At the r2SCAN meta-GGA level, the Ga1 Mo1 O3(010) surface (C2/c, #15) (film 9.1 angstroms in thickness) (remark: not the ground state) shows a largest on-site spin moment of 1.849 Bohr magnetons.

At the HSE06+D3(BJ) level, Mg_{Cu} in orthorhombic CuGeO3 (dopant: Mg, 25%) (remark: not the ground state) shows a computed largest energy gap near the Fermi level of 3.518 eV, a computed HOMO-LUMO gap of 3.518 eV, a total spin moment ms of the cell of 3 Bohr magnetons and a largest on-site spin moment of 0.780 Bohr magnetons. In the lab, undoped CuGeO3 (orthorhombic chain germanate, Pmma) shows a band gap of 3.5 eV (optical absorption).

At the r2SCAN+rVV10 level, Lu_{Hf} (next to 4 S, 1 Se and 1 Te) in ordered HfS1.2Se0.4Te0.4 (Cm, #8) (1 of 10 replaced) shows a computed largest energy gap near the Fermi level of 0.311 eV and a computed HOMO-LUMO gap of 0.000 eV.

At the AM05 level, the Ti3 W4(100) surface (Fmm2, #42) (film 7.9 angstroms in thickness) shows a density of states within about 0.2 eV of the Fermi energy of 1.160 states/eV per atom.